Computed values

[SevenNet-l3i5 (machine-learned potential)] Hf2Ta2NbC5 (space group R-3m): elastic constant C44 = 191.5 GPa
[MACE-MPA-0 (machine-learned potential)] SnGe2SeTe2 (space group P3m1): elastic constant C44 = 14.35 GPa, Poisson's ratio (Hill average) = 0.305, longitudinal speed of sound in a polycrystal = 2.893 km/s, transverse speed of sound in a polycrystal = 1.534 km/s, elastic Debye temperature = 166.7 K
[rSCAN] silver: elastic constant C44 = 47.25 GPa, Poisson's ratio (Hill average) = 0.367, longitudinal speed of sound in a polycrystal = 3.765 km/s, transverse speed of sound in a polycrystal = 1.725 km/s, elastic Debye temperature = 224.0 K; vs lab value: C44 = 44.8 GPa (single crystal, 293 K, ultrasonic), Poisson's ratio = 0.37 (fcc), longitudinal speed of sound = 3.6 km/s (isotropic), transverse speed of sound = 1.61 km/s (polycrystal, 295 K), Debye temperature = 212 K
[EAM (force field)] FeCo2Ni (space group P4mm): elastic constant C44 = 106.3 GPa, Poisson's ratio (Hill average) = 0.338, longitudinal speed of sound in a polycrystal = 5.256 km/s, transverse speed of sound in a polycrystal = 2.597 km/s, elastic Debye temperature = 388.1 K
[SevenNet-l3i5 (machine-learned potential)] ScVNi2 (space group P4/mmm): elastic constant C44 = 53.45 GPa, Poisson's ratio (Hill average) = 0.386, longitudinal speed of sound in a polycrystal = 5.858 km/s, transverse speed of sound in a polycrystal = 2.522 km/s, elastic Debye temperature = 351.1 K
[PET-OMat-S (machine-learned potential)] TaCo7 (space group P4/mmm): elastic constant C44 = 143.1 GPa
[PET-OMat-S (machine-learned potential)] RuCoIrSi6 (space group P3m1): elastic constant C44 = 58.90 GPa, Poisson's ratio (Hill average) = 0.384, longitudinal speed of sound in a polycrystal = 5.790 km/s, transverse speed of sound in a polycrystal = 2.515 km/s, elastic Debye temperature = 346.1 K
[PET-OMat-S (machine-learned potential)] Ba10As5ClBr4 (space group R-3m): elastic constant C44 = 13.17 GPa, Poisson's ratio (Hill average) = 0.252, longitudinal speed of sound in a polycrystal = 3.045 km/s, transverse speed of sound in a polycrystal = 1.753 km/s, elastic Debye temperature = 170.1 K
[MACE-MPA-0 (machine-learned potential)] PdNiAu2Sn4 (space group P-3m1): elastic constant C44 = 34.17 GPa, Poisson's ratio (Hill average) = 0.355, longitudinal speed of sound in a polycrystal = 3.479 km/s, transverse speed of sound in a polycrystal = 1.651 km/s, elastic Debye temperature = 199.6 K
[DFT (PBE)] Pb3ZnSSe3 (space group R3m): elastic constant C44 = -0.38 GPa
[PET-OMAD-S (machine-learned potential)] α-Ti (space group P63/mmc): elastic constant C44 = 41.94 GPa; vs lab value: C44 = 46.7 GPa (hcp)
[SevenNet-0 (machine-learned potential)] HfNbN2 (space group P-6m2): elastic constant C44 = 117.1 GPa, Poisson's ratio (Hill average) = 0.352, longitudinal speed of sound in a polycrystal = 6.163 km/s, transverse speed of sound in a polycrystal = 2.944 km/s, elastic Debye temperature = 439.8 K
[SevenNet-l3i5+D3(BJ) (machine-learned potential)] InAl3O6 (space group R3): elastic constant C44 = 101.3 GPa, Poisson's ratio (Hill average) = 0.275, longitudinal speed of sound in a polycrystal = 8.388 km/s, transverse speed of sound in a polycrystal = 4.676 km/s, elastic Debye temperature = 730.6 K
[PET-OMat-S (machine-learned potential)] Ni4AgCuSn2 (space group R-3m): elastic constant C44 = 25.03 GPa, Poisson's ratio (Hill average) = 0.420, longitudinal speed of sound in a polycrystal = 4.250 km/s, transverse speed of sound in a polycrystal = 1.581 km/s, elastic Debye temperature = 221.6 K
[DFT (PBE)] Ba2TiPbO6 (space group P4/mmm): elastic constant C44 = 75.53 GPa
[PET-OMat-S (machine-learned potential)] beta-tin nitride (space group P6_3/m): elastic constant C44 = 20.34 GPa, Poisson's ratio (Hill average) = 0.377, Vickers hardness (empirical estimate) = 4.430 GPa, longitudinal speed of sound in a polycrystal = 5.105 km/s, transverse speed of sound in a polycrystal = 2.268 km/s, elastic Debye temperature = 295.5 K; vs lab value: Sn3N4 (Fd-3m): nanoindentation hardness = 13 GPa (polycrystal, load 0.003 N, nanoindentation)
[EAM (force field)] W4Ti (space group R-3m): elastic constant C44 = 117.4 GPa, Poisson's ratio (Hill average) = 0.275, longitudinal speed of sound in a polycrystal = 5.050 km/s, transverse speed of sound in a polycrystal = 2.812 km/s, elastic Debye temperature = 368.1 K
[PET-MAD-S 1.6 (machine-learned potential)] Hf3W3Sb2 (space group R32): elastic constant C44 = 89.43 GPa
[PET-OMat-S (machine-learned potential)] HfZrCrN3 (space group P3m1): elastic constant C44 = 156.7 GPa, Poisson's ratio (Hill average) = 0.241, longitudinal speed of sound in a polycrystal = 6.538 km/s, transverse speed of sound in a polycrystal = 3.820 km/s, elastic Debye temperature = 570.5 K
[PET-MAD-S 1.6 (machine-learned potential)] CaY6Li (space group P-6m2): elastic constant C44 = 11.89 GPa
[MACE-MPA-0 (machine-learned potential)] CuZnO2 (space group P3m1): elastic constant C44 = 20.49 GPa, Poisson's ratio (Hill average) = 0.413, longitudinal speed of sound in a polycrystal = 5.325 km/s, transverse speed of sound in a polycrystal = 2.045 km/s, elastic Debye temperature = 301.0 K
[PET-OMat-S (machine-learned potential)] rock-salt zinc oxide (space group Fm-3m): elastic constant C44 = 49.21 GPa, Poisson's ratio (Hill average) = 0.342, longitudinal speed of sound in a polycrystal = 5.971 km/s, transverse speed of sound in a polycrystal = 2.927 km/s, elastic Debye temperature = 450.9 K; vs lab value: ZnO (P63mc): Poisson's ratio = 0.351 (ceramic, 298 K, 0.5% porosity), longitudinal speed of sound = 6.4 km/s (300 K), transverse speed of sound = 2.945 km/s (300 K), Debye temperature = 415 K
[MACE-MPA-0 (machine-learned potential)] In3Al2PSb4 (space group R3m): elastic constant C44 = 17.71 GPa
[rigid-ion Morse (force field)] Mg2GeSiO6 (space group R3): elastic constant C44 = 63.82 GPa
[EAM (force field)] CoAg3 (space group P-6m2): elastic constant C44 = 34.01 GPa, Poisson's ratio (Hill average) = 0.346, longitudinal speed of sound in a polycrystal = 4.163 km/s, transverse speed of sound in a polycrystal = 2.022 km/s, elastic Debye temperature = 270.3 K
[PET-OMat-S (machine-learned potential)] Pt6GeSi2 (space group P-6): elastic constant C44 = 62.99 GPa, Poisson's ratio (Hill average) = 0.407, longitudinal speed of sound in a polycrystal = 3.932 km/s, transverse speed of sound in a polycrystal = 1.560 km/s, elastic Debye temperature = 212.6 K
[PET-MAD-S 1.6 (machine-learned potential)] In2AlPAs2 (space group I-4m2): elastic constant C44 = 41.92 GPa, Poisson's ratio (Hill average) = 0.291, Vickers hardness (empirical estimate) = 4.694 GPa, longitudinal speed of sound in a polycrystal = 4.717 km/s, transverse speed of sound in a polycrystal = 2.563 km/s, elastic Debye temperature = 288.9 K
[SevenNet-l3i5 (machine-learned potential)] Sr2NbZrO6 (space group P4/mmm): elastic constant C44 = 48.09 GPa
[MACE-MPA-0 (machine-learned potential)] NaLiBa6N2 (space group P-6m2): elastic constant C44 = 3.30 GPa
[PET-OMat-S (machine-learned potential)] La2FeO4 (space group I4/mmm): elastic constant C44 = 40.65 GPa, Poisson's ratio (Hill average) = 0.321, longitudinal speed of sound in a polycrystal = 5.163 km/s, transverse speed of sound in a polycrystal = 2.654 km/s, elastic Debye temperature = 367.7 K
[SevenNet-l3i5 (machine-learned potential)] cesium tetrafluoroaluminate (space group I-4m2): elastic constant C44 = 1.70 GPa, Poisson's ratio (Hill average) = 0.391, longitudinal speed of sound in a polycrystal = 2.359 km/s, transverse speed of sound in a polycrystal = 1.000 km/s, elastic Debye temperature = 122.2 K
[RPBE] platinum: elastic constant C44 = 56.48 GPa, Poisson's ratio (Hill average) = 0.400, longitudinal speed of sound in a polycrystal = 3.822 km/s, transverse speed of sound in a polycrystal = 1.562 km/s, elastic Debye temperature = 209.5 K; vs lab value: C44 = 76.5 GPa (fcc), Poisson's ratio = 0.39 (fcc, 293 K), longitudinal speed of sound = 3.96 km/s (298 K), transverse speed of sound = 1.67 km/s (polycrystal, 293 K), Debye temperature = 230 K (moderate-temperature value)